Computed values

## HfTaC2 [R-3m]
linear response in r2SCAN results
λep (r2SCAN): 0.58

## Li4RuH5 [I4/m], (001) surface plane
GGA-PBEsol results
WF: 3.0 eV

## galena (PbS), (210) surface plane
r²SCAN results
surface energy: 0.3 J/m2

## SrIr3Ge2 [P6/mmm]
r²SCAN results
enthalpy of formation: -0.6 eV per atom

## orthorhombic Co2Si
r²SCAN results
net magnetic moment μ: 0.5 Bohr magnetons per atom

## Na2AuBi2 [C2/m]
HSEsol results
calculated bandgap energy: 0.0 eV

## SrPd5 [P6/mmm]
r²SCAN results
net magnetic moment μ: 0.0 Bohr magnetons per atom

## BaMgO2 [P3121], (10-10) surface
r²SCAN results
ionization potential: 3.3 eV

## permingeatite (Cu3SbSe4)
r²SCAN results
enthalpy of formation: -0.2 eV per atom
expt.: formation enthalpy = -178.6 kJ/mol (powder, 298 K, EMF)

## VNiGe [Pnma], (111) surface plane
r²SCAN results
WF: 4.8 eV

## HfIrGe [Pnma], without spin polarization
r²SCAN results
crystallographic density Dx: 14.94 g/cc
cohesive energy Ec: 6.68 eV per atom
DOS(EF): 0.582 per eV per atom

## CaPo [Fm-3m]
r2SCAN+rVV10 results
crystallographic density Dx: 6.02 g/cc
formation energy ΔEcp relative to the most competing phases: -429 meV per atom
cohesive energy Ec: 3.96 eV per atom
expt.: density = 6.04 g/cm³ (halite type)